Calculations on PtGe (space group P63/mmc) with PET-OMat-S (machine-learned potential) yield an average volume per atom of 18 Å³/atom. As measured, PtGe (Pnma) has a volume of 16.14 Å³/atom (diffraction).

Calculations on NiRh7Pd2 (space group C2) with PBEsol yield an average volume per atom of 13 Å³/atom.

Calculations on LaPt2Ga2 (space group P4/nmm) with HSEsol yield a lowest q = 0 optical phonon frequency ν_opt (minus sign if imaginary) of 55.45 cm^-1.

Calculations on MgZn5S4Se2 (space group P3m1) with r2SCAN yield an average volume per atom of 21 Å³/atom.

With HSE06, we obtain for SnSi4O9 (space group C2) (remark: doubtful) an electron effective mass of 1.40 m0.

With PBEsol+DMFT, we obtain for RuNi2Pt2Pd (space group P4/mmm) (+1% biaxial strain in the (001) plane) a max. long-lived d moment (PM state) of 0.376 Bohr magnetons, a maximum equal-time d-shell moment of 1.617 Bohr magnetons and a quasiparticle mass enhancement factor m*/mb of 1.820.

With PET-MAD-S 1.6 (machine-learned potential), we obtain for Ga5AlAs2Sb4 (space group C2) a heat of formation of -0.3 eV/atom.

Calculations on Y2TiIr3 (space group P4/mmm) with r2SCAN yield a theoretical band gap of 0.0 eV.

Calculations on BaIn2 (space group P6/mmm) with PBEsol yield a heat of formation of -0.5 eV/atom.

With PBEsol, we obtain for RbLiCuP (space group P21/m) a heat of formation of -0.4 eV/atom.

With r2SCAN, we obtain for NaSr2Fe2N3 (space group C2/c) (-3% uniaxial strain along [100]) a maximum first-shell bond length around iron of 1.930 Å and a mean transverse strain ε_trans of 0.995 %.

With HSE06+D3, we obtain for C5H8S3 (space group C2/c) a theoretical direct gap Eg,dir of 3.392 eV.

Calculations on Ti3PO2 (space group P-3m1) with HSE06 yield a theoretical band gap of 0.0 eV.

Calculations on alpha-CF4 (space group C2/c) (+0.5% biaxial strain in the (001) plane) with evGW0@r2SCAN yield a theoretical band gap of 15.2 eV.

Calculations on V6WRu (space group P4/mmm) with SevenNet-0 (machine-learned potential) yield a C44 of 20.92 GPa, a Poisson's ratio (Voigt–Reuss–Hill average) of 0.439, a vL (polycrystal) of 5.483 km s⁻¹, a speed of sound (shear waves, polycrystal) of 1.806 km s⁻¹ and a Debye temperature from elastic constants of 255.2 K.

Calculations on PdAu5Ag4 (space group Cmmm) with PET-OMat-S (machine-learned potential) yield a heat of formation of -0.1 eV/atom.

Calculations on IrBi2 (space group C2/m) with r2SCAN (remark: without LO-TO splitting) yield a highest optical phonon frequency at Γ of 170 cm^-1.

With PBEsol, we obtain for K2HgF6 (space group Fm-3m) a 589 nm reflectivity of 10.06 %, an index of refraction at 589 nm of 1.208, an extinction coefficient k at 589 nm of 0.705, an index of refraction at 193 nm of 1.586 and an extinction coefficient k at 193 nm of 0.232.

Calculations on HfSn3S7Se (space group R3m) (-1.6% biaxial strain in the (0001) plane) with SCAN yield an electron effective mass of 0.41 m0.

Calculations on Cs2YScSe4 (space group P-3m1) with SevenNet-l3i5 (machine-learned potential) (remark: without LO-TO splitting) yield a highest optical phonon frequency at Γ of 237 cm^-1.

Calculations on Ca2MgAg4Ga3 (space group P-4m2) with r2SCAN yield an average volume per atom of 21 Å³/atom.

With PBEsol, we obtain for La2NiLiSn4 (space group Amm2) (on the lattice of La2NiLiGe4) an average DOS within approximately ±0.2 eV of the Fermi level of 0.327 states/eV per atom.

With PET-OMat-S (machine-learned potential), we obtain for TaTiMoPd (space group P4mm) a B0 of 182 GPa.

Calculations on SiBr4 (space group C2/c) with mBEEF (remark: doubtful) yield a hole effective mass (harmonic mean over directions) of 5.280 m0.

With MACE-MPA-0 (machine-learned potential), we obtain for LiYbCd (space group P-6m2) a modulus of rigidity (Hill average) of 12.84 GPa, a Hill-averaged Young's modulus of 32.49 GPa, a C11 of 42.19 GPa, a C12 of 16.93 GPa, a C13 of 14.22 GPa and a C33 of 33.93 GPa.

Calculations on Ti2Ag3Al3 (space group Pmmm) with HSE06 yield a theoretical band gap of 0.0 eV.

Calculations on K2Ag2TiS4 (space group P1) with r2SCAN yield a mass per unit volume of 3.425 g cm⁻³, a nearest-neighbor distance averaged over all atoms of 2.524 Å, a unit-cell edge length a of 7.377 Å, a b-axis lattice constant of 8.209 Å and a c of 8.303 Å.

Calculations on VPd3 (space group P63/mmc) (+0.75% biaxial strain in the (0001) plane) with PBEsol yield an average volume per atom of 14 Å³/atom. Experimentally, unstrained VPd3 (I4/mmm) has a volume of 14.34 Å³/atom (diffraction).

Calculations on Nb3WS6 (space group R3) with PBEsol yield an average DOS within approximately ±0.2 eV of the Fermi level of 0.572 states/eV per atom.

With r2SCAN, we obtain for MgLaPd4In2 (space group R-3m) a heat of formation of -0.7 eV/atom.

Calculations on La4Ru4AlGa (space group C2) (-1.2% biaxial strain in the (100) plane) with r2SCAN yield a maximum first-shell bond length around ruthenium of 3.241 Å and a strain component in the direction normal to (100) of 1.455 %.

Calculations on HfTiV2Ge2 (space group Cmcm) with optPBE-vdW yield an average DOS within approximately ±0.4 eV of the Fermi level of 0.655 states/eV per atom.